DFT results

compound, space group, system, theory, result, measured
ordered YP₀.₂As₀.₈, "Immm, no. 71", -, HSE06, density of electronic states g(E) within roughly 0.2 eV on either side of the Fermi level 0.056 states/eV per atom, -
Pd₅Pt, "P-62m, no. 189", -, PBEsol, density of electronic states g(E) within roughly 0.2 eV on either side of the Fermi level 2.218 states/eV per atom; shear modulus (VRH average) 49.18 GPa; isotropic Young's modulus in the Voigt–Reuss–Hill (VRH) scheme 137.1 GPa; elastic modulus C11 303.3 GPa; elastic modulus C12 196.5 GPa; elastic modulus C13 157.4 GPa, -
Nb₂RuPt₃Si₄, "P-4m2, no. 115", at p = 15 GPa, r2SCAN, density of electronic states g(E) within roughly 0.2 eV on either side of the Fermi level 0.442 states/eV per atom, -
LaCuO₃, "Pm-3m, no. 221", -, LDA (VWN), density of electronic states g(E) within roughly 0.2 eV on either side of the Fermi level 0.229 states/eV per atom, -
Zr2S3, C2/m, -1.5% uniaxial strain along [100], PBEsol, density of electronic states g(E) within roughly 0.2 eV on either side of the Fermi level 0.434 states/eV per atom; E_strain 1.689 meV atom⁻¹; axial stress under uniaxial loading (tensile positive) -1.874 GPa, -
W3Mo4, Fmm2, -, BEEF-vdW, density of electronic states g(E) within roughly 0.2 eV on either side of the Fermi level 0.585 states/eV per atom, -
1T-palladium diselenide, -, +2% [1-100] uniaxial strain, PBEsol, density of electronic states g(E) within roughly 0.2 eV on either side of the Fermi level 0.409 states/eV per atom; average v_F 5.727 10⁵ m/s; E_strain 1.926 meV atom⁻¹; axial stress under uniaxial loading (tensile positive) 1.887 GPa, -
UIrAl, "P-62m, no. 189", -, HSE06, density of electronic states g(E) within roughly 0.2 eV on either side of the Fermi level 0.459 states/eV per atom; spin polarization P close to the Fermi level 8.40 %; largest local spin magnetic moment μ_spin 1.928 Bohr magnetons, "ordered moment = 0.93 μB (for U, give or take 0.1, at a low temperature, by neutron diffraction, on a single crystal)"
NiAs-type aluminium arsenide, -, -1% [0001] uniaxial strain, OFR2, density of electronic states g(E) within roughly 0.2 eV on either side of the Fermi level 0.168 states/eV per atom; average v_F 7.010 10⁵ m/s; E_strain 0.659 meV atom⁻¹; axial stress under uniaxial loading (tensile positive) -1.117 GPa, -
Ba₅Ga, "P4/mmm, no. 123", -, r2SCAN, density of electronic states g(E) within roughly 0.2 eV on either side of the Fermi level 1.408 states/eV per atom; shear modulus (VRH average) 5.30 GPa; isotropic Young's modulus in the Voigt–Reuss–Hill (VRH) scheme 13.65 GPa; elastic modulus C11 27.87 GPa; elastic modulus C12 2.09 GPa; elastic modulus C13 6.06 GPa, -
InTe2, P-3m1, +0.5% biaxial strain in the (10-10) plane, LDA, density of electronic states g(E) within roughly 0.2 eV on either side of the Fermi level 0.533 states/eV per atom; average v_F 8.194 10⁵ m/s; E_strain 0.338 meV atom⁻¹; mean in-plane stress (negative in compression) 0.367 GPa, -
Ni₃Co₃Ga₂, "Pmmm, no. 47", "biaxially strained by +3.6% in the (001) plane, cell otherwise fixed", PBEsol, density of electronic states g(E) within roughly 0.2 eV on either side of the Fermi level 1.160 states/eV per atom; spin polarization P close to the Fermi level -79.22 %; largest local spin magnetic moment μ_spin 1.528 Bohr magnetons; E_strain 34.71 meV atom⁻¹; mean in-plane stress (negative in compression) 12.79 GPa, -
VMo₂S₄Te₂, "P3m1, no. 156", lattice fixed to that of WMo₂S₄Te₂, LDA, density of electronic states g(E) within roughly 0.2 eV on either side of the Fermi level 0.389 states/eV per atom; spin polarization P close to the Fermi level -27.93 %; largest local spin magnetic moment μ_spin 0.498 Bohr magnetons, -
YGe, "P6₃/mmc, no. 194", initialized in the NiAs-type phase, optB88-vdW, density of electronic states g(E) within roughly 0.2 eV on either side of the Fermi level 0.913 states/eV per atom; average v_F 3.807 10⁵ m/s; ΔE relative to Cmcm 281.2 meV atom⁻¹, -
NiSn, Pm-3m, -, PBEsol, density of electronic states g(E) within roughly 0.2 eV on either side of the Fermi level 0.556 states/eV per atom; average v_F 5.966 10⁵ m/s, -
Pt₅Cu, "P-62m, no. 189", strained +1.8% in shear between [0001] and [1-100], r2SCAN, density of electronic states g(E) within roughly 0.2 eV on either side of the Fermi level 1.556 states/eV per atom; E_strain 0.560 meV atom⁻¹; shearing stress (τ) 0.677 GPa, -